Computed values

The (112̄0) facet of barium hexafluoroplumbate (BaPbF₆) (space group R3̄) (film 3.7 angstroms in thickness) was studied in PBEsol, where its electron affinity equals 5.47 eV.

a (010)-oriented Cd1 O3 Sn1 Zn1 surface (space group P2₁/m) (film 6.6 angstroms in thickness) was studied in TM, where its electron affinity equals 3.97 eV.

a (112̄0)-oriented Al2 As1 B1 P2 surface (space group P3m1) (film 7.4 angstroms in thickness) was studied in TM, where its electron affinity equals 4.41 eV.

The (001) surface of alpha-CsReO4 (space group I41/amd) (14.7 Å film) was studied in WC, where its electron affinity equals 3.21 eV.

The (100) facet of lead(II,IV) oxide (Pb₃O₄) (space group Pbam) (film 13.6 angstroms in thickness) was studied in r2SCAN, where its electron affinity equals 4.68 eV.

The (11-20) surface of NaO (space group P63/mmc) (5.5 Å film) was studied in r2SCAN+D4, where its electron affinity equals 1.17 eV.

Within r2SCAN, a neutral vacancy on the Se sublattice (next to 1 Sn and 2 Ti) in a sheet of Se10 Sn2 Ti2 Zr1 (30-atom supercell) is found to have an electron affinity of 5.23 eV.

Within HSE06, the (11-20) surface of CdS (space group R3m) (8.2 Å film) is found to have an electron affinity of 3.93 eV. When CdS (P63mc) is measured, the electron affinity is 4.8 eV (single crystal, photoemission).

Within HSE06, a (001)-oriented Ag1 Ba1 I3 surface (space group C2/m) (film 10.2 angstroms in thickness) is found to have an electron affinity of 2.46 eV.

a (010)-oriented Ge1 Pt1 Te1 surface (space group Pca2₁) (film 12.6 angstroms in thickness) was studied in r2SCAN+rVV10, where its electron affinity equals 5.07 eV.

a (010)-oriented Ga2 In1 P2 Sb1 surface (space group Cm) (film 6.2 angstroms in thickness) was studied in vdW-DF, where its electron affinity equals 4.54 eV.

a (110)-oriented As1 Rh1 S1 surface (space group P2₁3) (film 8.1 angstroms in thickness) was studied in r2SCAN, where its electron affinity equals 4.47 eV.

Within HSE06, a (101̄1)-oriented Ge1 Si5 surface (space group R32) (hydrogen-terminated film, 11.1 Å thick) is found to have an electron affinity of 3.22 eV.

Within LDA, the (001) facet of lanthanum(III) selenide (La₂Se₃) (space group P2₁/m) (film 8.4 angstroms in thickness) is found to have an electron affinity of 3.22 eV.

Within rVV10, a sheet of HfSSe (space group Cm) (2 layers) is found to have an electron affinity of 5.16 eV.

Within LDA, a (010)-oriented Cr1 F8 Mn2 Sr1 surface (space group Cmmm) (film 11.1 angstroms in thickness) (remark: not the ground state) is found to have an electron affinity of 3.77 eV.